First-principles data

[r²SCAN] Y4N3 (C2/m), (101) surface: γ_surf = 1.07 J/m²
[r²SCAN] CaNi2F6 (#60), (3 1 1) face: ionisation energy = 6.56 eV
[r²SCAN] AcGe2 (I41/amd): formation energy from the elements = -0.71 eV atom⁻¹
[r²SCAN] MgPdF6 (R-3): K_0 = 39 GPa
[r²SCAN] Pd4CdSi2 (#136), (2 0 1) face: γ_surf = 1.23 J/m²
[r²SCAN] LiZrGe (P4/nmm), (110) surface: workfunction = 3.18 eV
[HSE] tetragonal potassium azide: calculated direct band gap = 5.53 eV
[the study of a defect (r2SCAN, against HSE06's band edges)] BaSiO3 (R-3m), Pd on Si's site: E_form (mid-gap Fermi level, growth conditions favoring the defect) = -1.71 eV
[r²SCAN] Ti6O (#163): K_0 = 141 GPa
[HSEsol] chalcopyrite ZnSnAs2 (I-42d): calculated band-gap energy = 0.73 eV [experiment: band gap 0.7 eV (polycrystal, thermal gap from Arrhenius slope of high-temperature conductivity)]
[r²SCAN] TiMo8 (#139), (1 1 0) face (remark: on the Mo side of (110), next to Mo): dissociation barrier of adsorbed H2 (r2SCAN) = 0.06 eV, r2SCAN final-state (FS) energy of H2 split into neighbouring adsorbates = -1.52 eV, E_TS(H2 dissociation, r²SCAN) = -0.39 eV
[r2SCANh] Ba16BiP7O24N8 (#8): atomic volume = 16.5 A^3/atom
[the study of a defect in DD-RSH-CAM (with r2SCAN+rVV10's lattice and size correction)] Ag2HgGeTeS3 (#8), antisite Ag on the Ge sublattice (AgGe): defect acceptor level above the VBM (DD-RSH-CAM) = 0.32 eV, distance of the deepest charge transition level from the closer band edge, calculated with DD-RSH-CAM = 0.32 eV
[r²SCAN] Sc7Ge2Te2 (#44): K_0 = 76 GPa
[RPA, on RPBE's structures] D022 titanium trialuminide, (1 1 2) face, sites: 2: RPA adsorption energy of CO = -1.13 eV
[r²SCAN] parkerite-type Rh3Bi2Se2: atomic volume = 21.2 A^3/atom
[rev-vdW-DF2] CaSnBr4 (#12): atomic volume = 33.2 A^3/atom
[derived from HSE06, and from the study of doping limits (r2SCAN+rVV10, against HSE06's band edges)] AgIn3As2Se2 (#115): energy difference between the n-type and p-type doping limits = 0.58 eV
[HSE] double perovskite Ca2InTaO6: calculated band-gap energy = 5.66 eV
[r²SCAN] LaPd2As2 (#139): K_0 = 112 GPa
[r²SCAN] Tl2(IO3)3 (#2), (0 0 1) face: ionisation energy = 6.41 eV
[r2SCAN+rVV10] Ge2Te3 (#162), (10-13) face: workfunction = 4.88 eV
[r²SCAN] calcite-type gallium orthoborate, (10-14) face: ionisation energy = 7.76 eV
[r2SCAN+rVV10] AlSbSe3 (#36), (0 1 0) face: γ_surf = 0.13 J/m²
[HSE] sodalite-type Sr4Al6WO16 (#217): N_v*K* (electrons, HSE06) = 1, effective mass m* of electrons along the axis of smallest mass from the HSE06 hybrid functional = 0.57 m_0, HSE06 electron effective mass along the heaviest direction = 0.57 m_0, smallest HSE06 direct gap between the first and second conduction bands near the band edge = 0.65 eV, assured Fermi surface complexity factor for electrons from HSE06 = 1, assured electron DOS mass m_de calculated with the HSE06 hybrid functional = 0.56 m_0
[DD-RSH-CAM with spin-orbit coupling] La2Ga4O9 (#55): calculated band-gap energy = 5.90 eV
[HSE] Mg8Hg3ReS12 (#1): calculated band-gap energy = 1.43 eV
[HSE] Bi4HfSi5O18 (#6): calculated band-gap energy = 5.18 eV
[r²SCAN] Ba3ZnO4 (Pnma): calculated band-gap energy = 2.91 eV
[r2SCANh] Ag12Al11AsSe12S12 (#1): calculated band-gap energy = 2.34 eV
[r2SCAN+rVV10] Hg2ZnTe3 (Cc), interstitial As: binding energy (BE) of one additional As atom = -2.22 eV, change in the cell's net magnetic moment due to a single arsenic interstitial = 0.00 μ_B
[r2SCAN0] SrCa26O27 (#225): calculated band-gap energy = 6.39 eV